Simulation summary

1. orthorhombic europium zirconium selenide EuZrSe3 (space group Pnma): PBE+U volume 26.1 A^3/atom [experiment: volume 24.99 Å³/atom (diffraction)]
2. trigonal Ga2NAs (space group P3m1), +2.4% biaxial strain in the (0001) plane, other dimensions held: r2SCAN energy relative to the unstrained structure 13.12 meV/atom, avg. in-plane stress (+ = tension) 5.003 GPa
3. cooperite (platinous sulfide), +3% biaxial strain in the (100) plane, other dimensions held: MACE-MPA-0 (machine-learned potential) (remark: without LO-TO splitting) highest-frequency Γ mode without LO–TO splitting 352 cm^-1
4. tetragonal tungsten niobium silicide WNbSi4 (space group P4/mmm): MACE-MPA-0 (machine-learned potential) (remark: without LO-TO splitting) highest-frequency Γ mode without LO–TO splitting 390 cm^-1
5. antiperovskite Sc3SnC: PBE K0 102 GPa
6. cubic MgCu2 intermetallic (space group Fd-3m), at 15 GPa: SevenNet-0 (machine-learned potential) volume 12.8 A^3/atom [experiment: MgCu2 (Fd-3m) at ambient pressure: volume 14.42 Å³/atom (diffraction)]
7. Al2SeS, sheet: HSE06 calculated bandgap energy 2.82 eV
8. CuAu-ordered InGaSb2 (space group P-4m2): PET-MAD-S 1.6 (machine-learned potential) ΔEf -0.22 eV per atom
9. Ga6TeSe2S3, freestanding sheet, +1.6% uniaxial strain along a shortest lattice vector: PBEsol orientationally averaged effective hole mass (harmonic average) 0.259 mₑ, energy relative to the unstrained structure 1.478 meV/atom, 2D uniaxial stress σ (positive in tension) 1.066 N/m
10. Pb2ZrHfO6 (space group Cm): SevenNet-l3i5 (machine-learned potential) K0 119 GPa
11. monoclinic ZnC2Se2 (space group Pc), -1.2% biaxial strain in the (010) plane: PBEsol volume 14.8 A^3/atom
12. cubic thallium vanadium selenide Tl3VSe4 (space group I-43m): PBEsol volume 28.1 A^3/atom
13. HfZrO4 (space group Pmmn), -1% uniaxial strain along [100]: SevenNet-0 (machine-learned potential) volume 11.5 A^3/atom
14. Mo3ReS8 (space group P-6m2), at 2 GPa: optB88-vdW density of states N(E) averaged over approximately EF ± 0.4 eV 0.250 states/eV per atom
15. tetragonal ordered Hf0.5Zr0.5C (space group P4/mmm): PBEsol volume 12.5 A^3/atom
16. trigonal ordered Cd0.5Zn0.5S (space group P3m1): PBE volume 23.0 A^3/atom
17. alpha-BIBO, +0.75% biaxial strain in the (100) plane: HSE06 calculated bandgap energy 5.29 eV [experiment: unstrained BiB3O6 (C2): band gap 4.55 eV (single crystal)]
18. trigonal hafnium tungsten aluminum carbide Hf3W3Al2C4 (space group P3m1): SevenNet-l3i5 (machine-learned potential) (remark: without LO-TO splitting) highest-frequency Γ mode without LO–TO splitting 630 cm^-1
19. paraelectric SbSI (space group Pnma), -1.2% uniaxial strain along [010]: r²SCAN+rVV10 orientationally averaged effective hole mass (harmonic average) 0.581 mₑ, energy relative to the unstrained structure 0.780 meV/atom, applied uniaxial stress (σ > 0 for tension) -0.677 GPa
20. orthorhombic iron platinum boride FePtB2 (space group Amm2): r2SCAN density of states N(E) averaged over approximately EF ± 0.2 eV 0.367 states/eV per atom, average Fermi velocity 3.554 10⁵ m/s, degree of spin polarisation around EF -40.16 %, maximum local spin moment 2.038 μ_B
21. tetragonal copper cadmium gallium sulfide CuCd2GaS4 (space group I-42m), -3.6% biaxial strain in the (100) plane: PBEsol calculated bandgap energy 0.52 eV
22. rhombohedral Fe3GaBi intermetallic (space group R-3m), +0.8% biaxial strain in the (0001) plane: PBE unit-cell parameter a 5.407 Å, lattice constant c 18.53 Å, calculated density 9.476 g/cm^3, average nearest-neighbor distance ⟨dNN⟩ 2.576 Å, distance from bismuth to the closest atom in its first coordination shell 2.738 Å, d_max from Bi to its first coordination shell 3.551 Å
23. monoclinic Mg2SnGeN4 (space group Pc): PBEsol lowest zone-centre optic mode frequency (negative when imaginary) 119.8 cm^-1
24. hexagonal KCaCO3F (space group P-6m2): vdW-DF-cx conduction-band effective mass 0.60 mₑ
25. FeSi-type cobalt monosilicide, +1% biaxial strain in the (001) plane, other dimensions held: GFN1-xTB (tight binding) (remark: without LO-TO splitting) highest-frequency Γ mode without LO–TO splitting 394 cm^-1 [experiment: unstrained CoSi (P213): highest zone-centre phonon 420 cm⁻¹ (single crystal, infrared reflectivity)]
26. orthorhombic tin bismuth niobium oxide Sn2BiNbO6 (space group Pmm2): PBE (remark: doubtful) orientationally averaged effective hole mass (harmonic average) 2.301 mₑ
27. Sn4S5Se3 (space group Cm): WC calculated bandgap energy 0.49 eV [experiment: SnS1.25Se0.75 (alloy, P-3m1): optical gap 1.71 eV (300 K, piezoreflectance)]
28. cubic ordered In0.75Ga0.25P (space group P-43m): MACE-MPA-0 (machine-learned potential) volume 25.2 A^3/atom
29. cubic perovskite barium zirconium oxide: revPBE volume 15.3 A^3/atom [experiment: volume 14.73 Å³/atom (diffraction)]
30. orthorhombic ordered Sn0.5Ge0.5O2 (space group Cmmm), +2.4% uniaxial strain along [010]: PET-OMat-S (machine-learned potential) energy relative to the unstrained structure 6.629 meV/atom, applied uniaxial stress (σ > 0 for tension) 7.571 GPa
31. HfO2 (space group P42/nmc): PET-MAD-S 1.6 (machine-learned potential) volume 11.1 A^3/atom [experiment: HfO2 (P21/c): volume 11.53 Å³/atom (diffraction)]
32. monoclinic Hg2Zn2SeTe3 (space group Pm): PET-OMAD-S (machine-learned potential) (remark: without LO-TO splitting) highest-frequency Γ mode without LO–TO splitting 210 cm^-1